DFT results

Calculations on La4Al3O10 (I4/mmm) with DFT-PBE yield an atomic volume of 11.9 Å³ per atom.
Calculations on GdTaIr2Sb2 (I-42d) with DFT (r2SCAN) yield an atomic volume of 21.6 Å³ per atom.
With DFT-PBE, we obtain for LaCr2Si2 (I4/mmm) an atomic volume of 18.0 Å³ per atom.
With DFT (r2SCAN), we obtain for LaBiIrO6 (P21) an atomic volume of 14.6 Å³ per atom.
Calculations on Rb4PdC16Br6 (Cm) with r2SCAN+rVV10 yield an atomic volume of 19.4 Å³ per atom.
Calculations on AuReO4 (I41/a) with DFT (r2SCAN) yield an atomic volume of 14.1 Å³ per atom.
With DFT (r2SCAN), we obtain for Co12P7 (P-6) an atomic volume of 10.6 Å³ per atom.
Calculations on Mn2TiO6 (P1) with r2SCAN+rVV10 yield an atomic volume of 9.6 Å³ per atom.
With DFT (r2SCAN), we obtain for Li2PdPt2O7 (C2/m) an atomic volume of 11.1 Å³ per atom.
Calculations on Y4Rh4Si7 (Pmma) with DFT (r2SCAN) yield an atomic volume of 18.0 Å³ per atom.
With DFT (r2SCAN), we obtain for Na13Ca2U2P3 (R-3m) an atomic volume of 35.5 Å³ per atom.
Calculations on Na2CaSb2 (P42/mnm) with DFT-PBE yield an atomic volume of 30.3 Å³ per atom.
With r2SCAN+rVV10, we obtain for K5Ti3O8 (P-1) an atomic volume of 21.0 Å³ per atom.
Calculations on La2AgIn (P4/mmm) with DFT (r2SCAN) yield an atomic volume of 29.4 Å³ per atom.
With r2SCAN+rVV10, we obtain for (C2H10N2)(Br2)Br2 (C2/c) an atomic volume of 12.8 Å³ per atom.
When TbCrO4 (I41/amd) is measured, the volume is 13.44 Å³/atom (diffraction). With r2SCAN+U, we obtain for zircon-type TbCrO4 an atomic volume of 13.3 Å³ per atom.